Calculated properties

| formula | space group | case | functional | remark | result | experiment |
|---|---|---|---|---|---|---|
| CuAu-ordered Ga2PAs | P-4m2 | - | r2SCAN | - | polycrystalline shear modulus in the Voigt-Reuss-Hill approximation 52.58 GPa; Hill Young's modulus E_H 129.3 GPa; elastic constant C11 159.0 GPa; elastic constant C12 25.56 GPa; elastic constant C13 54.94 GPa; elastic constant C33 129.5 GPa | - |
| InGa2Al2Sb4As | Cm | - | AM05 | doubtful: it includes the strain energy of another functional's geometry | ΔH_f -0.12 eV atom⁻¹ | - |
| MgCd2S2Se | P3m1 | - | HSE06@PBE | - | calculated direct band gap 2.276 eV | - |
| germanium monoselenide | - | free-standing 2D crystal | PBEsol | - | IP 4.33 eV | - |
| PtNiGeSi | P2_1/m | (0 1 0) face, 5.3 Å film | PBE | - | E_surf 1.39 J/m2 | - |
| Ta2VC3 | I4/mmm | neutral Ta vacancy, 30-atom cell, from the pure elements | r2SCAN | - | E_form 4.52 eV | - |
| Si3As4 | P-43m | - | PET-OMAD-S (machine-learned potential) | - | mean atomic volume 21.1 Å^3/atom | - |
| α-quartz SiO2 | P3221 | (0001) surface, 7.3 Å film | PBEsol | - | IP 8.50 eV | SiO2 (amorphous): ionisation energy = 9.4 eV |
| Ag3Sn | Pmmn | (1 0 0) face, 4.8 Å film | revPBE | - | electronic DOS in a window of about ±0.2 eV centered on the Fermi energy 0.464 states/eV per atom | - |
| Cu | Fm-3m | (110) surface, 3.8 Å film | PBEsol | - | work function 4.60 eV | work function = 4.7 eV (fcc, (110) face) |
| khatyrkite (Al2Cu) | - | (1 0 0) face, 12.1 Å film | PBEsol+D3(BJ) | - | work function 4.40 eV | - |
| gallium(III) nitride | - | - | MACE-MPA-0+D3(BJ) (machine-learned potential) | - | mean atomic volume 11.4 Å^3/atom | volume = 11.52 Å³/atom (diffraction) |